When TiSn3O6 (space group No. 123) is calculated with RPBE, the hole mass (harmonic mean over directions) is 0.393 m_e.
We ran r²SCAN on tetragonal WO3 (space group No. 130) (remark: doubtful) and found that its hole mass (harmonic mean over directions) is 1.811 m_e.
When InGa4YN6 (space group No. 8) is calculated with r²SCAN (remark: doubtful), the hole mass (harmonic mean over directions) is 0.555 m_e.
When Sc2Ge2Te5 (space group No. 164) (-3% biaxial strain in the (0001) plane) is calculated with r2SCAN+rVV10, the hole mass (harmonic mean over directions) is 0.568 m_e, the energy relative to the unstrained cell is 15.72 meV/atom and the mean in-plane stress, positive in tension is -3.075 GPa.
When K2AgAlCl6 (space group No. 225) is calculated with PBEsol (remark: doubtful), the hole mass (harmonic mean over directions) is 0.993 m_e.
When hexagonal BN (+3% biaxial strain in the (0001) plane) is calculated with non-SCC DFTB+LJ (tight binding) (remark: doubtful), the hole mass (harmonic mean over directions) is 1.077 m_e.
When LuGaAl2O6 (space group Cm) is calculated with PBEsol (remark: doubtful), the hole mass (harmonic mean over directions) is 2.146 m_e.
We ran r2SCAN+D3(BJ) on TiSn2S5Se (space group No. 156) (on the lattice of HfSn2S5Se) and found that its hole mass (harmonic mean over directions) is 0.653 m_e.
When CSiO4 (space group No. 109) (-2.4% uniaxial strain along [110]) is calculated with r²SCAN, the hole mass (harmonic mean over directions) is 1.911 m_e, the energy relative to the unstrained cell is 1.818 meV/atom and the uniaxial stress, positive in tension is -2.298 GPa.
When Cu4In3AlO8 (space group No. 10) (-0.5% uniaxial strain along [001]) is calculated with r²SCAN (remark: doubtful), the hole mass (harmonic mean over directions) is 3.250 m_e.
We ran r²SCAN on MgCdZn2S4 (space group P3m1) (+0.75% biaxial strain in the (0001) plane) and found that its hole mass (harmonic mean over directions) is 0.588 m_e, its energy relative to the unstrained cell is 0.907 meV/atom and its mean in-plane stress, positive in tension is 0.879 GPa.
When Sn2SbS2Br3 (space group No. 36) is calculated with TASK, the hole mass (harmonic mean over directions) is 1.546 m_e.
We ran PBE+D3(BJ) on ordered MoSe1.5Te0.5 (space group No. 156) (+1% biaxial strain in the (0001) plane, other dimensions held) and found that its hole mass (harmonic mean over directions) is 1.061 m_e, its energy relative to the unstrained cell is 2.488 meV/atom and its mean in-plane stress, positive in tension is 2.023 GPa.
We ran r2SCAN+D3(BJ)-ATM on Mg2CdZn2Te5 (space group No. 44) and found that its hole mass (harmonic mean over directions) is 0.383 m_e.
We ran PBEsol on YSc2Ga3N6 (space group No. 8) (remark: doubtful) and found that its hole mass (harmonic mean over directions) is 0.716 m_e.
We ran PBEsol on NaNbSe2 (space group No. 194) (-1.2% biaxial strain in the (0001) plane) (remark: doubtful) and found that its hole mass (harmonic mean over directions) is 0.805 m_e.
We ran RPBE on ordered Sc0.5Al0.5N (space group No. 8) (on the lattice of ScGaN2) (remark: doubtful) and found that its hole mass (harmonic mean over directions) is 5.046 m_e.
We ran optB88-vdW on CdZn5S3Se3 (space group No. 156) (+2.25% shear strain between [1-100] and [11-20]) and found that its hole mass (harmonic mean over directions) is 0.317 m_e.
When CdZnS2 (space group P-4m2) (-1% uniaxial strain along [110]) is calculated with GLLB-SC, the hole mass (harmonic mean over directions) is 0.396 m_e.
When BaNi2As2O8 (space group R-3) is calculated with TPSS, the hole mass (harmonic mean over directions) is 6.055 m_e and the largest spin moment on one atom is 1.585 μB. Measurements on it find an ordered moment of 2 μB (for Ni, 4.2 K, neutron diffraction).
We ran PBEsol on a 2D slab of GeSc2Te4 (+1.6% uniaxial strain along a shortest lattice vector) and found that its hole mass (harmonic mean over directions) is 0.233 m_e, its energy relative to the unstrained cell is 1.208 meV/atom and its uniaxial stress, positive in tension is 1.370 N/m.
We ran PBE+D3(BJ) on paraelectric PbBi2Nb2O9 and found that its hole mass (harmonic mean over directions) is 0.851 m_e.
When defect stannite ZnIn2Se4 is calculated with PBE, the hole mass (harmonic mean over directions) is 0.263 m_e.
We ran LDA on In3GaP4 (space group Amm2) (+0.75% biaxial strain in the (001) plane) and found that its hole mass (harmonic mean over directions) is 0.129 m_e, its energy relative to the unstrained cell is 0.843 meV/atom and its mean in-plane stress, positive in tension is 0.759 GPa.